Simulation summary

Cs2Sn2SeS2 (C2/m)
functional: HSE06
calculated direct band gap: 1.07 eV
calculated E<sub>gap</sub> with SO coupling: 0.92 eV
calculated spin-orbit-corrected direct band-gap energy: 1.05 eV

SrV2O6 (Pnma)
functional: GW (G0W0 from r2SCAN)
calculated direct band gap: 4.78 eV
renormalisation factor Z at the valence-band maximum: 0.73
Z factor at the conduction band edge: 0.73
calculated E<sub>gap</sub> with SO coupling: 4.74 eV
calculated spin-orbit-corrected direct band-gap energy: 4.77 eV

P1 Se4 Sm1 (P-1)
functional: HSE06
remark: 4f levels left out
calculated direct band gap: 2.05 eV

BaAgBSe3 (C2/m)
functional: HSE06
calculated direct band gap: 1.85 eV
calculated E<sub>gap</sub> with SO coupling: 1.80 eV

Ag2 Cs3 O4 (Cmcm)
functional: HSE06
calculated direct band gap: 2.09 eV

Ba3 In2 O6 (I4/mmm)
functional: GW (G0W0 from r2SCAN)
calculated direct band gap: 3.11 eV
renormalisation factor Z at the valence-band maximum: 0.76
Z factor at the conduction band edge: 0.82
calculated E<sub>gap</sub> with SO coupling: 2.51 eV
calculated spin-orbit-corrected direct band-gap energy: 3.08 eV
experiment: band gap 2.8 eV (tetragonal, powder)

O9 Se2 V2 (P2<sub>1</sub>/c)
functional: r2SCAN
calculated direct band gap: 2.14 eV

Ni1 Np1 O8 Pb2 (Cmmm)
functional: r2SCAN+U
calculated direct band gap: 1.40 eV
calculated E<sub>gap</sub> with SO coupling: 1.28 eV

Ba2 Li3 N4 Nb1 (C2/c)
functional: GW (G0W0 from r2SCAN)
calculated direct band gap: 3.75 eV
renormalisation factor Z at the valence-band maximum: 0.75
Z factor at the conduction band edge: 0.80
calculated E<sub>gap</sub> with SO coupling: 3.64 eV
calculated spin-orbit-corrected direct band-gap energy: 3.74 eV

MnGe(BO3)2 (R-3)
functional: HSE06
calculated direct band gap: 5.08 eV

Cd2 Cl8 Pu1 Rb1 (P-1)
functional: r2SCAN+rVV10
calculated direct band gap: 1.02 eV
calculated E<sub>gap</sub> with SO coupling: 0.89 eV

HgAlTeI (P3m1)
functional: HSE06
calculated direct band gap: 2.72 eV
calculated E<sub>gap</sub> with SO coupling: 2.23 eV
calculated spin-orbit-corrected direct band-gap energy: 2.54 eV

Rb2NiCrS4 (Fddd)
functional: HSE06
calculated direct band gap: 1.21 eV

Dy2 O5 Se2 Ti2 (I4/mmm)
functional: HSE06
remark: 4f levels left out
calculated direct band gap: 1.19 eV

Rb2OsO2F4 (C2/m)
functional: HSE06
calculated direct band gap: 3.19 eV
calculated E<sub>gap</sub> with SO coupling: 3.18 eV
calculated spin-orbit-corrected direct band-gap energy: 3.18 eV

C<sub>8</sub>H<sub>8</sub>Ag<sub>2</sub>N<sub>4</sub>O<sub>5</sub>S (P-1)
functional: HSE06
calculated direct band gap: 2.48 eV
calculated E<sub>gap</sub> with SO coupling: 2.47 eV

In2AlCrTe6 (C2/c)
functional: HSE06
calculated direct band gap: 0.76 eV
calculated E<sub>gap</sub> with SO coupling: 0.60 eV

Cs3KS4 (Immm)
functional: HSE06
calculated direct band gap: 2.57 eV
calculated E<sub>gap</sub> with SO coupling: 2.43 eV

Eu2 Ge1 Se4 (P2<sub>1</sub>/m)
functional: HSE06
calculated direct band gap: 1.60 eV

C8H10N2O2 (P21)
functional: HSE06
calculated direct band gap: 4.95 eV
calculated E<sub>gap</sub> with SO coupling: 4.95 eV

As2 Ba2 Mn2 O1 (C2/m)
functional: GW (G0W0 from r2SCAN)
calculated direct band gap: 1.59 eV
calculated E<sub>gap</sub> with SO coupling: 1.56 eV
renormalisation factor Z at the valence-band maximum: 0.72
Z factor at the conduction band edge: 0.75

Ra2AcRuO6 (R-3)
functional: HSE06
calculated direct band gap: 2.60 eV

C5H8N2O (P-1)
functional: r2SCAN+rVV10
calculated direct band gap: 5.24 eV

F6 Ga1 Hg1 Li1 (P-31c)
functional: HSE06
calculated direct band gap: 4.75 eV
calculated E<sub>gap</sub> with SO coupling: 4.63 eV
calculated spin-orbit-corrected direct band-gap energy: 4.63 eV